InAl$_{4}$N$_{5}$ (#166), at p = 4 GPa by HSE06 → theoretical smallest valence-to-conduction band gap at the same k-point 4.755 eV [lab value: Al0.8In0.2N (alloy, P63mc): band gap 4.24 eV (film, along c, 300 K, spectroscopic ellipsometry)]
YSc$_{5}$WO$_{12}$ (#1), (001) plane strained biaxially by +2% by HSE06 → theoretical smallest valence-to-conduction band gap at the same k-point 4.748 eV
SnPbSi$_{2}$O$_{8}$ (#65) by r²SCAN → theoretical smallest valence-to-conduction band gap at the same k-point 1.597 eV
Ca$_{2}$MnN$_{2}$ (#12) by r2SCAN+rVV10 → theoretical smallest valence-to-conduction band gap at the same k-point 0.416 eV
CaAgP (#216) by HSE06 → theoretical smallest valence-to-conduction band gap at the same k-point 0.736 eV
MgZrIrTl (#216) by HSE06 → theoretical smallest valence-to-conduction band gap at the same k-point 1.618 eV
CsSrInBr6 (P312), on the lattice of CsSrInCl6 by vdW-DF3-opt2 → theoretical smallest valence-to-conduction band gap at the same k-point 2.617 eV
SnSi$_{3}$ (#160), (0001) plane strained biaxially by +0.8% by B1WC → theoretical smallest valence-to-conduction band gap at the same k-point 1.033 eV
Mg$_{2}$Cd$_{3}$S$_{5}$ (#119), at the lattice parameters of Mg$_{2}$Cd$_{3}$Se$_{5}$ by HSE12 → theoretical smallest valence-to-conduction band gap at the same k-point 2.784 eV
NaH (sodium hydride) (#160) by WC → theoretical smallest valence-to-conduction band gap at the same k-point 3.413 eV
KAsF$_{6}$ (potassium hexafluoroarsenate) (#148) by HSE06 (remark: doubtful: the cell may not be fully relaxed) → theoretical smallest valence-to-conduction band gap at the same k-point 8.131 eV
Ga$_{2}$Al$_{2}$N$_{3}$P (#35) by PBEsol+D3(BJ) → theoretical smallest valence-to-conduction band gap at the same k-point 0.200 eV
PbCd$_{5}$Se$_{6}$ (#12) by r²SCAN → theoretical smallest valence-to-conduction band gap at the same k-point 1.069 eV
CuAg$_{2}$C$_{3}$N$_{3}$S$_{3}$ (#8) by HSE12s → theoretical smallest valence-to-conduction band gap at the same k-point 3.727 eV
Ba$_{2}$SrH$_{3}$O$_{3}$Br$_{3}$ (#146) by r²SCAN → theoretical smallest valence-to-conduction band gap at the same k-point 4.863 eV
In$_{7}$P$_{4}$As$_{3}$ (#160) by sX-LDA → theoretical smallest valence-to-conduction band gap at the same k-point 0.434 eV
Mg$_{2}$V$_{2}$O$_{7}$ (magnesium pyrovanadate) (#12), (100) plane strained biaxially by -1% by PBEsol → theoretical smallest valence-to-conduction band gap at the same k-point 2.764 eV
tetragonal lead titanate (#99), under uniaxial strain of +2% in the [100] direction, other dimensions fixed by PBEsol → theoretical smallest valence-to-conduction band gap at the same k-point 2.335 eV
SnGeSi2O8 (Cmmm) by HSE06 → theoretical smallest valence-to-conduction band gap at the same k-point 4.603 eV
ferroelectric lithium niobate, shear strain of +3.6% between the [0001] and [1-100] directions by HSE06 → theoretical smallest valence-to-conduction band gap at the same k-point 4.980 eV [lab value: unstrained LiNbO3 (R3c): smallest direct gap 3.9 eV (single crystal, 298 K, direct transition)]
RbCa$_{4}$P$_{2}$As (#123) by AM05 → theoretical smallest valence-to-conduction band gap at the same k-point 0.799 eV
CaZn$_{2}$P$_{2}$ (#164), (0001) plane strained biaxially by +1.5% by HSE06@PBE → theoretical smallest valence-to-conduction band gap at the same k-point 1.614 eV
YAlO$_{3}$ (yttrium orthoaluminate) (#74) by HSE06 → theoretical smallest valence-to-conduction band gap at the same k-point 5.982 eV
InGaY$_{2}$N$_{4}$ (#160), under uniaxial strain of +3.6% in the [11-20] direction, other dimensions fixed by TASK → theoretical smallest valence-to-conduction band gap at the same k-point 1.495 eV